According to GGA-PBEsol, hcp Zr ((0001) in-plane biaxial strain of +1%) has an electrical resistivity at 300 K of 50.3 μΩ cm. In experiments on unstrained Zr (α, P63/mmc), the resistivity is 41 μΩ cm (293 K).
At the GGA-PBEsol level, NaInO2 in R-3m ((0001) in-plane biaxial strain of +1.2%) shows a transverse wave speed cT in a polycrystalline solid of 3.173 km/s and a Debye temperature ΘD from the average sound velocity of 450.4 K.
According to GGA-PBEsol, IrPtNiAl3 in P4mm has an electronic density of states near the Fermi level (within about 0.2 eV) of 0.314 states/eV per atom, a shear modulus (VRH average) of 75.12 GPa, a Hill-averaged Young's modulus of 200.9 GPa, an elastic tensor component C11 of 287.5 GPa, an elastic tensor component C12 of 151.3 GPa and an elastic tensor component C13 of 186.6 GPa.
According to GGA-PBEsol, MoP in P-6m2 ((10-10) in-plane biaxial strain of +1.5%) has an electronic density of states near the Fermi level (within about 0.2 eV) of 0.387 states/eV per atom, a Fermi velocity averaged over the Fermi surface of 6.275 10⁵ m/s, a Drude plasma energy ħω_p averaged over directions of 5.488 eV, a (ρλ)_avg over directions of 11.14 10⁻¹⁶ Ω m², an E(ε) − E(0) of 9.393 meV/atom and an average in-plane stress (tensile positive) of 6.952 GPa.
According to GGA-PBEsol, RuCu2Al in P-3m1 has a bulk resistivity × MFP, basal plane of 6.898 10⁻¹⁶ Ω m², a ρλ along the c-axis of 10.02 10⁻¹⁶ Ω m², a Poisson's ratio from the Hill-averaged bulk and shear moduli of 0.320, an isotropic aggregate VP of 5.800 km/s, a transverse wave speed cT in a polycrystalline solid of 2.983 km/s and a Debye temperature ΘD from the average sound velocity of 425.8 K.
According to r²SCAN, tetragonal LaC2 in I4/mmm (12 GPa) has a cell volume per atom of 15.5 Å³/atom. Experimentally, LaC2 (I4/mmm) at ambient pressure has a volume of 16.95 Å³/atom (diffraction).
At the GGA-PBEsol level, AlBP2 in P3m1 (uniaxial ε_[1-100] = +3%, ε⊥ = 0) shows a calculated direct band gap of 0.933 eV.
At the EAM (force field) level, Au3Pb in Pm-3m shows a compression modulus of 108 GPa.
At the GGA-PBEsol level, AlSb in F-43m (+3% uniaxial strain parallel to [001]) shows a mass per unit volume of 4.192 g/cm³, an average nearest-neighbor distance of 2.676 Å, a shortest Al nearest-neighbour distance of 2.676 Å, a distance from Al to its farthest first-shell neighbor of 2.676 Å and an average strain perpendicular to the loading direction of -0.951 %. Experimentally, unstrained AlSb (F-43m) has a density of 4.26 g/cm³ (300 K).
According to revPBE, cubic BP (-1% uniaxial strain parallel to [111]) has an E(ε) − E(0) of 1.498 meV/atom and a uniaxial stress (tension positive) of -4.083 GPa.
At the PET-OMat-S (machine-learned potential) level, TaNb in Pm-3m shows a cell volume per atom of 18.3 Å³/atom.
According to PET-MAD-S 1.6 (machine-learned potential), GaBP2 in P-4m2 (remark: doubtful: the cell and its end members may not have kept one structure) has an enthalpy of mixing ΔH_mix from the F-43m end members BP and GaP of 223.3 meV/atom.
At the revPBE level, Ag in Fm-3m (+0.75% biaxial strain in the (001) plane) shows a ρλ along the c-axis of 8.792 10⁻¹⁶ Ω m².
According to optB88-vdW, Pt2CuAg in P4/mmm has an electronic density of states near the Fermi level (within about 0.2 eV) of 0.799 states/eV per atom and a Fermi velocity averaged over the Fermi surface of 4.191 10⁵ m/s.
At the GGA-PBEsol level, TaW in Pm-3m shows an electron-phonon coupling parameter of 0.406 and a mean free path le of conduction electrons at 300 K of 12.54 nm.
According to GGA-PBEsol, Ag2AlInTe4 in I-4 has an effective mass of electrons of 0.06 m₀.